Compound; Space group; System; Method; Remark; Result; experimental value
Al2AsPO8; I-4; -; PBEsol; -; theoretical direct band gap 4.662 eV; -
rocksalt YS; Fm-3m; at 3 GPa; PBEsol; -; "unit-cell parameter a 5.408 Å; ρ 5.079 g/cm^3; mean distance to the closest neighbouring atom 2.704 Å; shortest bond length from S to its first coordination sphere 2.704 Å; maximum first-shell S–neighbour separation r_max 2.704 Å; relative change in volume ΔV/V0 -2.695 %"; YS (Fm-3m) at ambient pressure: a = 5.466 Å, density = 4.95 g/cm³
tetragonal ScNbGe2Te2; P4mm; -; PET-OMat-S (machine-learned potential); without LO-TO splitting; top zone-centre optical mode 240 cm⁻¹; -
trigonal ordered Hg0.25Cd0.75S0.5Se0.5; P3m1; -; r2SCAN; -; mean atomic volume 27.3 A^3/atom; -
Ti2CO2; I-4m2; +1% uniaxial strain along [100]; r2SCAN; -; theoretical bandgap 1.24 eV; -
orthorhombic Ti3Ru2Al3; Pmm2; +1.6% uniaxial strain along [100]; PBE; -; total magnetic moment per atom 0.09 μB/atom; -
tetragonal Na2HgO2; I4/mmm; +2.4% shear strain between [100] and [001]; PBE; -; lowest ω_opt(Γ) (< 0 if imaginary) 108.0 cm⁻¹; -
tetragonal ordered Ba0.5Sr0.5HfO3; P4/mmm; -; PBEsol; -; enthalpy of formation -3.48 eV per atom; -
cubic ScN; -; -; r2SCAN; doubtful; elastic stiffness constant C11 419.4 GPa; -
rhombohedral Li2Co3NbO8; R-3m; -; PET-OMat-S (machine-learned potential); -; mean atomic volume 9.9 A^3/atom; -
orthorhombic Mg2ScNbO6; Pmm2; -; PBEsol; -; mean atomic volume 13.5 A^3/atom; -
cubic BAs; -; -; PBEsol+D3(BJ); -; mean atomic volume 13.6 A^3/atom; volume = 13.63 Å³/atom (diffraction)